Calculated properties

## pyrochlore Sn₂Ta₂O₇
r2SCAN+rVV10 results
calculated bandgap energy: 1.62 eV

## NiSnF₄ (space group P1̄, no. 2)
r2SCAN+U results
bulk elastic modulus: 38 GPa

## SrPbS₂ (space group R3̄m, no. 166), neutral S vacancy (V(S))
r2SCAN+rVV10 results
change in total cell magnetization due to one vacancy: 0.00 μ_B

## CaGaGeN3 (space group Cc)
HSE06 results
E_f: -0.63 eV/atom

## Pd₅Tl (space group Pmm2, no. 25)
r²SCAN results
volume: 16.0 Å^3/atom

## Hf₂N₂Po (space group C2/c, no. 15)
r²SCAN results
E_f: -1.53 eV/atom

## In₅Al₇N₇ (space group P3m1, no. 156), element: N
r2SCAN, initial state alone results
average N 1s binding energy in the initial-state approximation: 395.46 eV
largest initial-state N 1s core-level shift between any two sites: 1.04 eV

## Ta₃SiC (space group Cmcm, no. 63)
r²SCAN results
net magnetization: 0.00 Bohr magnetons per atom

## (100)-oriented CdSc₂Se₄ surface (space group Fd3̄m, no. 227)
r²SCAN results
surface energy σ: 0.57 J/m^2

## wurtzite CdTe
HSE06+D3 results
E_f: -0.47 eV/atom
experiment: CdTe (ZnS type, F-43m): formation enthalpy -24.33 kcal/mol, or -0.5275 eV/atom (298 K)

## K₈Sr₈BiV₇O₃₂ (space group P1, no. 1)
r²SCAN results
shear modulus μ: 32 GPa
elastic modulus: 81 GPa

## Ga₄Al₂O₉ (space group C2/m, no. 12)
HSE06 with spin-orbit coupling where it matters, over all directions results
electron effective mass m*: 0.33 m_0

## Mn₃Ni₃Al₂ (space group R3m, no. 160), compare: mixture
BEEF-vdW results
energy of formation ΔEf at the BEEF-vdW level: -0.350 eV/atom
BEEF-vdW ensemble standard deviation of the formation energy: 0.081 eV/atom
spread of ΔE = E − E(competing-phase mixture): 3 meV/atom
fraction of the ensemble in which it is lower in energy than the mixture of competing phases: 0.00 %

## Hg₂SnS₄ (space group I4̄, no. 82)
r2SCAN+rVV10 results
net magnetization: 0.00 Bohr magnetons per atom

## La₃Ga₅SiO₁₄ (space group P3, no. 143)
r²SCAN results
r2SCAN-calculated ε_inf: 3.71

## Ca2BeN2 (space group Ibam), (101) surface
r²SCAN results
surface energy σ: 0.89 J/m^2

## (010)-oriented Na₂PdPtCuAg surface (space group P2₁/m, no. 11)
r²SCAN results
remark: on (010), O next to Ag and Na, H to Pt
r2SCAN activation energy for dissociation of adsorbed H₂O: 0.48 eV
ETS for H₂O dissociation in r2SCAN: -0.2 eV

## ThHfN₂Te (space group I4̄m2, no. 119)
HSE06 results
calculated bandgap energy: 1.96 eV

## pyrochlore Y₂Ge₂O₇ (space group Fd3̄m, no. 227), neutral O vacancy (V(O)), O-rich regime
r²SCAN results
ΔEf: 5.45 eV

## Ni₄TiGeRe₄Te₂O₂₈ (space group P312, no. 149)
r2SCAN+U+rVV10 results
maximum atomic magnetic moment μ_max: 1.72 μ_B
net magnetization: 0.00 T
FM stabilisation energy against the most favourable competing order: -2 meV per magnetic atom

## ThRuInH₂ (space group P6₃/mmc, no. 194)
PBEsol results
volume: 14.6 Å^3/atom

## NdGaO3 (space group Pnma)
HSE06 results
remark: 4f levels left out
calculated direct band gap: 5.67 eV
experiment: smallest direct gap 6.29 eV (generalized ellipsometry)

## AlWO₄ (space group C2/m, no. 12)
r2SCAN+rVV10 results
net magnetization: 0.00 Bohr magnetons per atom

## Pt₃ZnSi₅ (space group C2/c, no. 15)
r²SCAN results
shear modulus μ: 30 GPa
elastic modulus: 84 GPa

## Ta₅Ge₃B (space group P6₃/mcm, no. 193), H in an interstitial position (Hᵢ)
r²SCAN results
binding energy for single-H insertion: -0.96 eV
partial atomic volume of a single added H atom: 3.8 Å3
change in the cell's net magnetic moment due to a single hydrogen interstitial: 0.00 μ_B

## BaNb₈O₁₄ (space group Pbam, no. 55)
HSE06 results
E_f: -2.64 eV/atom

## MnNi8Zn3N3 (space group P4/mmm)
r²SCAN results
volume: 10.5 Å^3/atom

## ZrSnS₃ (space group R3̄, no. 148)
r2SCAN+rVV10 results
volume: 24.2 Å^3/atom
experiment: ZrSnS3 (Pnma): volume 23.63 Å³/atom (295 K, diffraction)

## LuPuO₄ (space group R3̄m, no. 166)
r²SCAN results
density ρ: 10.91 g/cm3
energy relative to competing phases: -26 meV/atom
atomisation energy per atom: 6.63 eV/atom

## MgMo₃F₂₀ (space group C2/m, no. 12)
r2SCAN+U+rVV10 results
bulk elastic modulus: 15 GPa

## (114)-oriented MnIrGa₂ surface (space group I4/mmm, no. 139)
r²SCAN results
surface energy σ: 1.27 J/m^2

## (110)-oriented CsPaO₃ surface (space group Pm3̄m, no. 221)
r2SCAN+rVV10 results
surface energy σ: 1.09 J/m^2